Computed values

[PET-MAD-S 1.6 (machine-learned potential)] hcp elemental ruthenium [P63/mmc, #194], under 4 GPa: volume = 13.3 Å³ per atom [experiment: Ru (P63/mmc) at ambient pressure: volume = 13.55 Å³/atom (diffraction)]
[SevenNet-l3i5 (machine-learned potential)] FePtPd6 [P4/mmm]: volume = 15.0 Å³ per atom
[r2SCAN+D3(BJ)] trigonal barium diiodide (BaI2) [P-3m1, #164]: volume = 51.8 Å³ per atom [experiment: BaI2 (Pnma): volume = 42.18 Å³/atom (diffraction)]
[PET-OMAD-S (machine-learned potential)] orthorhombic InScYN3 [Imm2, #44], under biaxial strain of -2.4% in the (001) plane: volume = 12.3 Å³ per atom
[SevenNet-l3i5 (machine-learned potential)] tetragonal ZnHg2MgSe4 [P-4m2, #115]: volume = 28.0 Å³ per atom
[PBE+D3(BJ)] tetragonal AgPO2 [P4mm, #99]: volume = 12.2 Å³ per atom
[DFT (LDA)] monoclinic Ga5InN6 [Cm, #8], uniaxially strained by +1% along [001]: volume = 11.9 Å³ per atom
[DFT (r2SCAN)] orthorhombic MoNbO4 [Pmn21, #31]: volume = 11.4 Å³ per atom